First-principles data

DFT (r2SCAN) gives BaCuRuAs2 (I-4m2, tetragonal) a theoretical band gap of 0.00 eV. HSE06@PBE predicts that gallium orthophosphate (GaPO4) (I-4, tetragonal) has a theoretical band gap of 6.80 eV. As measured, GaPO4 (P3121) has a band gap of 7.1 eV. HSE06@PBE predicts that tin monoselenide (SnSe) (Cmcm, orthorhombic) (fixed PbSe cell) has a theoretical band gap of 0.72 eV. When unstrained SnSe (orthorhombic Pnma layered) is measured, the band gap is 0.86 eV (300 K, earlier reports). DFT (r2SCAN) gives fluorite-type LuH2 (Fm-3m) (+1% biaxial strain in the (111) plane, other dimensions held) a theoretical band gap of 0.00 eV. Experimentally, unstrained LuH2 (Fm-3m) has a band gap of 0 eV (a metal, no gap).